DFT results

BNH5Br (Cmc21) by r2SCAN+rVV10 (remark: doubtful) -> electron effective mass m* 1.06 m₀
NbMoW5 (Cm), +1.5% isotropic strain within the (001) plane by MACE-MPA-0 (machine-learned potential) -> strain-induced change in total energy 10.65 meV atom⁻¹, mean in-plane stress σ∥ (positive = tensile) 6.880 GPa
Ti2Rh4Ni2B (I4/mmm) by GGA-PBEsol -> bulk modulus 242 GPa
RbScSSe (R3m) by r²SCAN -> cell volume per atom 26.0 Å3/atom
TaCr2B4 (Immm) by RPA@r2SCAN -> E_form -0.56 eV/atom
PdN2F14 (I4/m), +4.5% isotropic strain within the (001) plane by HSE06+D3 -> perpendicular strain ε⊥ along the (001) normal -5.470 %
Cs3MnCl5 (I4/mcm) by HSE -> net spin moment 0.56 Bohr magnetons per atom
CdSe (R-3m), at the lattice parameters of CdTe by HSE06+D3 -> bulk modulus 9 GPa [experiment: unstrained CdSe (wurtzite, P63mc): bulk modulus 53 GPa]